Simulation summary

rVV10 gives NiFeS2 [P-4m2] a density of 4.378 g/cm3, a mean NN distance of 2.236 Å, an a of 3.709 Å, a c lattice constant of 4.926 Å and an average Fe-site bond length (4 nearest neighbors) of 2.236 Å.
PBEsol predicts that K2AlO2F [P-3m1] has a hole effective mass m_h* harmonically averaged over directions of 4.064 m_0, an isotropic shear modulus μ (Hill approximation) of 51.09 GPa, a VRH Young's modulus of 130.0 GPa, a single-crystal elastic constant C11 of 155.2 GPa and a single-crystal elastic constant C12 of 74.54 GPa.
r²SCAN predicts that RbCO3 [R-3c] has a density of 2.396 g/cm3, a mean NN distance of 1.595 Å, an a of 5.751 Å and an average Rb-site bond length (6 nearest neighbors) of 2.905 Å.
TM predicts that C40 TaGe2 (at 20 GPa) has a cell volume per atom of 14 Å^3/atom. As measured, TaGe2 (P6222) at ambient pressure has a volume of 15.79 Å³/atom (diffraction).
LAK predicts that Ta2Mo2GeSi [P4mm] has a density of states N(E) averaged over approximately E_F ± 0.2 eV of 0.655 states/eV per atom.
PBEsol predicts that InAl2P2As [I-4m2] ((110) in-plane biaxial strain of -3%) has a cell volume per atom of 22 Å^3/atom.
LDA gives wurtzite BP ((11-20) in-plane biaxial strain of +2.25%) a strain energy per atom of 15.98 meV atom⁻¹ and an average in-plane stress (tensile positive) of 9.737 GPa.
r²SCAN gives SrLaKSSe2 [Cmcm] a ΔH_f of -1.9 eV atom⁻¹.
WC gives Al5InSbAs5 [Cm] (remark: doubtful: it includes the strain energy of another functional's geometry) a mixing enthalpy with respect to Cm In6SbAs5 and Cm Al6SbAs5 of 5.668 meV atom⁻¹.
PET-OMat-S+D3(BJ) (machine-learned potential) gives InGa5Sb5As [P3m1] a cell volume per atom of 29 Å^3/atom.
r²SCAN predicts that SrHfO3 [Cmcm] ((001) in-plane biaxial strain of -2%) has a maximum first-shell bond length around strontium of 2.955 Å and an ε_zz (z normal to the (001) plane) of 1.614 %.
HSE06 gives La3Te2S [C2/m] a theoretical bandgap energy of 0.0 eV.
MACE-MPA-0 (machine-learned potential) gives LiSrTlCl6 [P312] a min. optical phonon freq. at Γ (imag. as negative) of -122.4 1/cm.
HSEsol gives YTaAs [I4/mmm] ((001) in-plane biaxial strain of +2.25%) a theoretical bandgap energy of 0.0 eV.
PBEsol gives Cu3GeS4 [I-42m] (with the lattice vectors of Ag3GeS4) a theoretical bandgap energy of 0.0 eV.
PET-OMat-S+D3(BJ) (machine-learned potential) gives β-GaSe [P63/mmc] a cell volume per atom of 25 Å^3/atom. In experiments on it, the volume is 24.24 Å³/atom (diffraction).
r²SCAN+SOC gives CdAg2Zn [C2/m] a theoretical bandgap energy of 0.0 eV.
SCAN gives Mg4SnSiO8 [F-43m] (remark: doubtful) a hole effective mass m_h* harmonically averaged over directions of 3.425 m_0.
r²SCAN+rVV10 gives GeBi2S4 [R-3m] (at 1.5 GPa) a min. optical phonon freq. at Γ (imag. as negative) of -28.45 1/cm.
r²SCAN gives Hf2SnSb3 [P-4m2] ((100) in-plane biaxial strain of +2.25%) a density of states N(E) averaged over approximately E_F ± 0.2 eV of 0.353 states/eV per atom, a strain energy per atom of 12.47 meV atom⁻¹ and an average in-plane stress (tensile positive) of 3.549 GPa.
LDA gives BiInSe3 [R3m] (at 3 GPa) (remark: without LO-TO splitting) an ω_max(Γ) of 195 1/cm.
PET-MAD-S 1.6 (machine-learned potential) gives NaCaLaBr6 [P3] a ΔH_f of -2.3 eV atom⁻¹.
DD-RSH-CAM gives HgCN2 [P21/c] (+1.2% uniaxial strain along [001]) a theoretical minimum vertical band gap of 4.273 eV.
r²SCAN+D3(BJ) gives GaBr2I [P-1] (at 4 GPa) a cell volume per atom of 29 Å^3/atom.
MACE-MPA-0 (machine-learned potential) gives Ca4IrRhAg2N2 [I4/mmm] an isotropic shear modulus μ (Hill approximation) of 34.53 GPa, a VRH Young's modulus of 88.72 GPa, a maximum phonon frequency at Γ (simulation cell) of 693.1 1/cm, a mixing enthalpy with respect to P4/mmm Ca2RhAgN and P4/mmm Ca2IrAgN of -8.581 meV atom⁻¹, an isotropic Poisson ratio (VRH) of 0.285 and an aggregate compressional wave velocity V_P of 4.385 km s⁻¹.
HSE06 predicts that Ta3NbRe2 [P4/mmm] has a density of states N(E) averaged over approximately E_F ± 0.2 eV of 0.352 states/eV per atom, an isotropic shear modulus μ (Hill approximation) of 128.3 GPa, a VRH Young's modulus of 330.0 GPa, a single-crystal elastic constant C11 of 462.0 GPa, a single-crystal elastic constant C12 of 180.7 GPa and a single-crystal elastic constant C13 of 161.8 GPa.
PBEsol gives BeMgGeTe4 [I-4] a B_0 of 33 GPa.
PET-MAD-S 1.6 (machine-learned potential) predicts that Cs4Ag2TaNbSe8 [F222] has a S-wave velocity of the polycrystalline material of 1.328 km s⁻¹ and a Θ_D (elastic) of 133.6 K.
SevenNet-l3i5 (machine-learned potential) predicts that V4NiPd [Cmmm] (+3% biaxial strain in the (001) plane, other dimensions held) (remark: without LO-TO splitting) has an ω_max(Γ) of 242 1/cm.
HISS predicts that RuNiZnGa [F-43m] has a theoretical bandgap energy of 0.0 eV.
SevenNet-0 (machine-learned potential) gives V2MnFe [Fm-3m] a ΔH_f of -0.2 eV atom⁻¹.
PBEsol predicts that PbWO4 [I4_1/a] (with the lattice vectors of CaWO4) has a theoretical bandgap energy of 2.3 eV. Experiment gives unstrained PbWO4 (scheelite, I41/a) a band gap of 3.9 eV.